Formula	Symmetry	System	Theory	Remark	Result	measured
SnCdS2	P4mm, #99	-	HSEsol	-	calculated E_g 0.00 eV	-
Sn3SeTe2	P-3m1, #164	2 GPa	r²SCAN	-	calculated E_g 0.00 eV	-
germanium selenide	-	2D slab, ε = +4.8% along the shortest lattice translation, zero transverse strain	DFT-LDA	-	lowest zone-centre optic mode frequency (negative when imaginary) 28.34 1/cm	-
Al2BiLaO6	R32, #155	-	GGA-PBEsol	doubtful: it includes the strain energy of another functional's geometry	formation energy per atom -2.86 eV atom⁻¹	-
Al2GaGdO6	Cm, #8	-	r2SCAN+rVV10	doubtful: it includes the strain energy of another functional's geometry	formation energy per atom -3.07 eV atom⁻¹	-
LiNbS2	P-3m1	-	GGA-PBEsol	-	formation energy per atom -1.15 eV atom⁻¹	-
NaYCdN2	P-4m2	-	GGA-PBEsol	-	volumetric mass density 4.259 g/cc; nearest-neighbor distance averaged over all atoms 2.397 Å; unit-cell parameter a 4.133 Å; cell length c 5.760 Å; mean Na-site bond distance (CN = 6) 2.819 Å	-
AlGa2As3	Imm2, #44	(001) plane strained biaxially by -0.75%	GLLB-SC	-	calculated direct gap E_g,dir 1.758 eV	-
L10 CoPt	P4/mmm	-	vdW-DF-C09	-	volume 13.0 Å³ per atom	volume 13.34 Å³/atom (diffraction)
Rh3Ir3HfAs4	Amm2, #38	biaxially strained by +2% in the (100) plane, cell otherwise fixed	GGA-PBEsol	-	mean density of states in a window of roughly ±0.4 eV centred on E_F 0.534 states/eV per atom	-
2H-silicon	-	+0.5% [1-100] uniaxial strain	GLLB-SC	-	calculated E_g 0.72 eV	unstrained Si (4-layer polytype, P63/mmc): band gap 1.2 eV (optical transmission)
K3W4O12	Im-3m	at 8 GPa	PET-MAD-S 1.6 (machine-learned potential)	-	volume 12.0 Å³ per atom	-
GeBiInTe4	-	2D slab, biaxially strained in plane by -0.5%	GGA-PBE	doubtful: the k-points may have missed a band edge, or a crossing of bands	hole conductivity effective mass (directional harmonic mean) 0.290 mₑ	-
21R-silicon carbide	-	-	SevenNet-l3i5 (machine-learned potential)	-	c44 107.2 GPa; Poisson's ratio (Hill) 0.247; empirically predicted hardness H_V 18.87 GPa; polycrystalline longitudinal sound velocity 10.82 km s⁻¹; shear sound speed (polycrystalline) 6.276 km s⁻¹; θ_D from elastic constants 947.1 K	longitudinal speed of sound 13270 m/s (21R, 300 K); SiC (phase not stated): Poisson's ratio 0.17 (single crystal), Knoop hardness 2600 kgf/mm² (500 g load), transverse speed of sound 7220 m/s (ceramic, sintered plate, average of nine points, ultrasonic pulse-echo), Debye temperature 1200 K (298 K)
NbTaO5	Pm, #6	(001) plane strained biaxially by +0.75%	GGA-PBEsol	-	volume 13.9 Å³ per atom	-
InAuNi	P3m1, #156	-	LAK	-	mean density of states in a window of roughly ±0.2 eV centred on E_F 0.474 states/eV per atom	-
Al2GaInO6	R3, #146	R3 ordering, 75% unlike pairs	SevenNet-l3i5 (machine-learned potential)	-	volume 10.1 Å³ per atom	-
Fe2Co5Cu3	P3m1	-	EAM (force field)	-	volume 11.4 Å³ per atom	-
InAl2Sb3	P1	+4.5% uniaxial strain along [001], other dimensions held	r²SCAN	-	nearest-neighbor distance averaged over all atoms 2.730 Å; minimum distance from Sb to its nearest neighbors 2.667 Å; maximum first-shell Sb–neighbour separation r_max 2.892 Å	-
M-YTaO4	C2/c	-	GGA-PBEsol	-	volumetric mass density 7.650 g/cc; nearest-neighbor distance averaged over all atoms 1.961 Å; unit-cell parameter a 6.940 Å; b lattice parameter 10.90 Å; cell length c 5.040 Å; lattice angle β of the conventional cell 130.5 deg	b = 10.922 Å (powder X-ray diffraction, on the paper's own axes); YTaO4 (phase not stated): density 7.5 g/cm³ (Nb-activated phosphor)
HfSSe	-	2D slab, biaxially strained in plane by -1%	GGA-PBEsol	-	nearest-neighbor distance averaged over all atoms 2.561 Å; thickness d from the bottommost to the topmost atom 3.043 Å; minimum distance from S to its nearest neighbors 2.516 Å; maximum first-shell S–neighbour separation r_max 2.516 Å	-
Ge3C	P2/m	-	GGA-PBE	-	lowest zone-centre optic mode frequency (negative when imaginary) 54.81 1/cm	-
tin monoxide	-	2D slab, biaxially strained in plane by -0.8%	MACE-MPA-0 (machine-learned potential)	without LO-TO splitting	highest optical phonon frequency at Γ 409 1/cm	-
K2TaNbO6	P4/mmm	-	DFT-LDA	-	volume 12.4 Å³ per atom	-
HfW2CrN2	P4mm	-	GGA-PBE	-	mean density of states in a window of roughly ±0.2 eV centred on E_F 0.344 states/eV per atom	-
LaAuAl3	I4mm	-	MACE-MPA-0 (machine-learned potential)	-	lowest zone-centre optic mode frequency (negative when imaginary) 70.36 1/cm	-
ZrHfSiO6	P3m1, #156	-	r²SCAN	-	volume 9.9 Å³ per atom	-
MgCdZnO3	Imm2	-	GGA-PBE	without LO-TO splitting	highest optical phonon frequency at Γ 531 1/cm	-
titanium dioxide-B	-	(001) plane strained biaxially by -1%	SevenNet-0 (machine-learned potential)	-	E(ε) − E(0) 2.329 meV/atom; mean biaxial stress (tension positive) -3.104 GPa	-
Sn2MgO3	-	2D slab	DFT-LDA	doubtful	hole conductivity effective mass (directional harmonic mean) 4.705 mₑ	-
Sn2S3Se	Pm	-	GW (G₀W₀@PBEsol)	-	calculated direct gap E_g,dir 1.675 eV	-
SnZrHf2O8	Amm2, #38	-	TPSS	doubtful: it includes the strain energy of another functional's geometry	formation energy per atom -3.07 eV atom⁻¹	-